HSE06 predicts that ottemannite ditin trisulfide has an a-axis lattice constant of 9.253 angstrom, a cell length b of 3.748 angstrom and a unit-cell parameter c of 14.579 angstrom. As measured, it has a = 8.878, b = 3.751, c = 14.02 Å (diffraction, on the paper's own axes).
PBE0 predicts that AsClHg3S4 in #186 has a computed minimum vertical gap between the valence and conduction bands of 3.52 eV.
LAK gives cubic strontium titanium oxide a bulk modulus K of 187 GPa. In experiments on SrTiO3 (Pm-3m), the bulk modulus is 179 GPa.
PBE0 predicts that AsCuPbS3 in #31 has an a-axis lattice constant of 7.636 angstrom, a cell length b of 8.177 angstrom and a unit-cell parameter c of 9.029 angstrom. When it is measured, a = 7.636, b = 8.081, c = 8.747 Å (diffraction, on the paper's own axes).
SCAN predicts that hexagonal chromium(I) hydride has an a-axis lattice constant of 2.790 angstrom and a unit-cell parameter c of 4.503 angstrom. When it is measured, a = 2.727 Å (hcp).
r2SCAN+D3 gives C14 YOs2 in P63/mmc a magnetization M of 0.00 μB/atom.
r2SCAN gives orthorhombic lanthanum orthoferrite in #62 a local spin moment on Fe of 3.82 μ_B. In the lab, it shows an ordered moment of 4.4 μB (for Fe, at 110 K, by neutron diffraction, on a polycrystal).
B3LYP gives rock-salt barium monoselenide a formation enthalpy of -2.40 eV atom⁻¹. In the lab, BaSe (Fm-3m) shows a formation enthalpy of -89 kcal/mol (298.15 K).
r2SCAN0 gives shcherbinaite (vanadia) a computed bandgap energy of 4.67 eV. As measured, it has an optical gap of 2.08 eV (orthorhombic Pmmn, powder, 300 K, UV-vis diffuse reflectance).
r2SCAN+rVV10, corrected for spin-orbit coupling predicts that ZrIrSn in P-62c has a formation enthalpy of -0.84 eV atom⁻¹.
rVV10 gives AlCTi2 MAX phase in #194 a c33 of 274 GPa, a c44 of 111 GPa and a c66 of 118 GPa.
r2SCAN+D3 gives C40 CrSi2 in P6222 a formation enthalpy of -0.33 eV atom⁻¹. Measurements on it find a formation enthalpy of -23.1 kcal/mol (298 K).
HSEsol predicts that CdGe2Na2S6 in #9 has a volume per atom of 23.8 A^3/atom. In experiments on it, the volume is 23.93 Å³/atom (293 K, diffraction).
revPBE predicts that witherite (barium carbonate) has a volume per atom of 16.4 A^3/atom. When it is measured, the volume is 15.22 Å³/atom (diffraction).
PBEsol predicts that B20 chromium monosilicide has an a-axis lattice constant of 4.548 angstrom. When it is measured, a = 4.607 Å.
rVV10 predicts that monoclinic CuO in C2/c has a formation enthalpy of -0.74 eV atom⁻¹. Measurements on it find a formation enthalpy of -157.3 kJ/mol (tenorite, 298 K).
PBE gives zinc-blende cuprous bromide a formation enthalpy of -0.24 eV atom⁻¹. Experiment gives it a formation enthalpy of -25.1 kcal/mol, or -0.544 eV/atom (sphalerite, 298 K).
r2SCAN+D3 predicts that alpha-tungsten monoboride in #141 has an a-axis lattice constant of 3.118 angstrom and a unit-cell parameter c of 16.835 angstrom. Measurements on it find a = 3.12, c = 16.93 Å (Bg).
vdW-DF-cx predicts that double perovskite AgBr6Cs2Tl has an a-axis lattice constant of 11.057 angstrom. Experimentally, AgBr6Cs2Tl (Fm-3m) has a = 11.08 Å.
vdW-DF-cx predicts that hexagonal GaInO3 has an a-axis lattice constant of 3.333 angstrom and a unit-cell parameter c of 12.096 angstrom. Experimentally, it has a = 3.31, c = 12.039 Å (database record of J. Inorg. Nucl. Chem. 30).
r2SCAN gives pyrophanite (manganese(II) titanate) an atomisation energy per atom of 6.11 eV atom⁻¹.
r2SCAN+D4 predicts that Cr5Si3 (chromium silicide) in #140 (remark: in its own antiferromagnetic order) has a magnetization M of 0.00 μB/atom.
r2SCANh gives orthorhombic cobalt monophosphide a volume per atom of 11.1 A^3/atom. Measurements on CoP (Pnma) find a volume of 11.66 Å³/atom (diffraction).
B3LYP gives CuSO4·5H2O in #2 an a-axis lattice constant of 6.006 angstrom, a cell length b of 6.103 angstrom, a unit-cell parameter c of 11.216 angstrom, an α of 78.06 °, a crystallographic angle β of 82.17 ° and an angle between the a and b axes of 73.40 °. As measured, CuSO4·5H2O (P-1) has a = 5.968, b = 6.096, c = 10.637 Å (single crystal, 100 K, single-crystal X-ray diffraction, on the paper's own axes).